{"formula": "monoclinic Ga2Al4NP2As3", "sg": "Cm", "xc": "r²SCAN", "computed band gap [eV]": 0.36}
{"formula": "CuPt-ordered GaInSb2", "case": "(11-20) surface, 8.9-Å-thick slab", "xc": "LDA", "computed band gap [eV]": 0.61, "observed": "bulk Ga0.5In0.5Sb (alloy, F-43m): band gap 0.34 eV"}
{"formula": "Mn2ZnAl", "sg": "P4/mmm", "case": "(110) surface, 7.7 Å film", "xc": "GGA-PBEsol", "computed band gap [eV]": 0.00}
{"formula": "Ag4AuBi", "sg": "C2", "xc": "GGA-PBE", "computed band gap [eV]": 0.00}
{"formula": "2H-ZnS", "case": "(10-10) surface, 9.8-Å-thick slab", "xc": "HSE06@PBE", "computed band gap [eV]": 3.51, "observed": "bulk ZnS (2H, P63mc): band gap 3.91 eV (2 K, gap at Gamma)"}
{"formula": "SrAg2AlSb", "sg": "I4mm", "xc": "LDA", "computed band gap [eV]": 0.00}
{"formula": "monoclinic PbSnGe2", "sg": "Pm", "xc": "AM05", "computed band gap [eV]": 0.00}
{"formula": "orthorhombic Al4PAs3", "sg": "Amm2", "xc": "HSE06", "computed band gap [eV]": 2.07}
{"formula": "tetragonal ZnBa3P2S", "sg": "P4/mmm", "case": "(110) surface, 9.9-Å-thick slab", "xc": "HSE06@PBE", "computed band gap [eV]": 1.16}
{"formula": "zinc-blende InP", "sg": "F-43m", "case": "(110) surface, 10.5 Å film", "xc": "HSE06@PBE", "computed band gap [eV]": 1.62, "observed": "bulk InP (F-43m): band gap 1.34 eV (298 K)"}
{"formula": "Ni", "case": "slab cut parallel to the (110) plane, approximately 7 Å thick", "xc": "GGA-PBE", "computed band gap [eV]": 0.00}
{"formula": "ZnCdCl4", "case": "two-dimensional (2D) nanosheet", "xc": "HSE06@PBE", "computed band gap [eV]": 5.39}
{"formula": "Sb2SeTe2", "case": "two-dimensional (2D) nanosheet", "xc": "HSE06", "computed band gap [eV]": 1.12}
{"formula": "Hg2CdMgBr8", "case": "two-dimensional (2D) nanosheet", "xc": "HSE06@PBE", "computed band gap [eV]": 3.21}
{"formula": "monoclinic VFeSi2", "sg": "P2_1", "case": "(100) surface, 9.1-Å-thick slab", "xc": "LDA", "remark": "doubtful", "computed band gap [eV]": 0.00}
{"formula": "trigonal WSSe", "sg": "P-3m1", "case": "two-dimensional (2D) nanosheet, 4-layer-thick film", "xc": "HSE06@PBE", "computed band gap [eV]": 1.21, "observed": "WSSe (P3m1): optical gap 1.9 eV (film, 1 layer, 0 K, photoluminescence)"}
{"formula": "monoclinic Ti2ZrHfO8", "sg": "C2", "xc": "HSEsol", "computed band gap [eV]": 4.00}
{"formula": "cubic GaIn", "sg": "Pm-3m", "xc": "LDA", "computed band gap [eV]": 0.00}
{"formula": "Bi3SbSe3Te3", "sg": "Cm", "xc": "PBE+D3", "computed band gap [eV]": 0.30}
{"formula": "B2 ScAg", "sg": "Pm-3m", "case": "(110) surface, 12.0 Å film", "xc": "r²SCAN+rVV10", "computed band gap [eV]": 0.00}
{"formula": "cubic MgO", "sg": "Fm-3m", "case": "(110) surface, 10.5-Å-thick slab", "xc": "r²SCAN+D4", "computed band gap [eV]": 2.70, "observed": "bulk MgO (Fm-3m): band gap 7.77 eV (reflectance)"}
{"formula": "monoclinic InAl3Hg2Se8", "sg": "C2", "xc": "PBE+D3", "computed band gap [eV]": 1.34}
{"formula": "alpha-quartz SiO2", "sg": "P3221", "xc": "GW (G0W0@PBE)", "computed band gap [eV]": 8.83, "observed": "band gap 9.0 eV (quartz, approximate)"}
{"formula": "hexagonal ZnPbSSe", "sg": "P6_3mc", "xc": "LDA", "computed band gap [eV]": 0.53}